First-principles data

| Formula | Space group | System | Theory | Atomic volume [Å3/atom] | experiment |
|---|---|---|---|---|---|
| Ta4Nb7 | P-1 | -1.5% biaxial strain in the (001) plane | PET-MAD-S 1.6 (machine-learned potential) | 18 | - |
| trigonal Li<sub>2</sub>WF<sub>6</sub> | P312 | - | r²SCAN | 11 | - |
| monoclinic Hf<sub>2</sub>Pd<sub>3</sub>Au<sub>4</sub> | C2/m | uniaxially strained by +0.8% along [010] | GGA-PBEsol | 17 | - |
| orthorhombic AgSnTlS<sub>3</sub> | Cmcm | - | GGA-PBEsol | 23 | - |
| CO2-III | Cmce | +2.4% uniaxial strain along [100] | PET-OMAD-S+D3(BJ) (machine-learned potential) | 15 | unstrained CO2 (Pa-3): volume 14.82 Å³/atom (150 K, diffraction) |
| tetragonal chromium monoboride | - | 10 GPa | GGA-PBEsol | 8 | CrB (Cmcm) at ambient pressure: volume 8.55 Å³/atom (diffraction) |
| tetragonal La<sub>2</sub>PdPtGa<sub>4</sub>Al<sub>8</sub> | I4/mmm | - | HSE | 19 | - |
| cooperite (platinous sulfide) | - | -0.75% biaxial strain parallel to (001) | WC | 18 | unstrained PtS (P42/mmc): volume 18.36 Å³/atom (diffraction) |